[DFT-HSE06] Co1 Cu3 Ni6 Ru5 (P31m) (remark: doubtful): cell volume per atom = 12.5 Å³/atom
[DFT-r2SCAN] Al3 Ga1 Ge2 O10 (Cm): cell volume per atom = 10.1 Å³/atom
[DFT-PBEsol] Hf7 In4 Nb1 (Cm) (remark: doubtful: it relaxed to a cell whose proportions differ from the given one's by over 8%): cell volume per atom = 20.8 Å³/atom
[rigid-ion Morse (force field)] NiAs-type baria (P6_3/mmc): cell volume per atom = 20.9 Å³/atom
[DFT-PBEsol] Ta6W5Ru (Immm): cell volume per atom = 16.3 Å³/atom
[DFT-r2SCAN] O3 Po4 S5 (P-43m): cell volume per atom = 20.4 Å³/atom
[MACE-MPA-0 (machine-learned potential)] Co1 Cu2 Pt1 (I-4m2): cell volume per atom = 12.7 Å³/atom
[DFT-r2SCAN] MgLaCu2Ga2 (P-3m1): cell volume per atom = 18.8 Å³/atom
[DFT-r2SCAN] L12 ZrPt3 (Pm-3m): cell volume per atom = 16.3 Å³/atom [experiment: volume = 15.88 Å³/atom (diffraction)]
[EAM (force field)] PdCuAu6 (I4/mmm): cell volume per atom = 16.1 Å³/atom
[DFT-PBEsol] Sr2Ca3IrPd (P-1): cell volume per atom = 29.5 Å³/atom
[DFT-r2SCAN] Ag4 Al2 Co1 Mn1 S8 (C2): cell volume per atom = 21.0 Å³/atom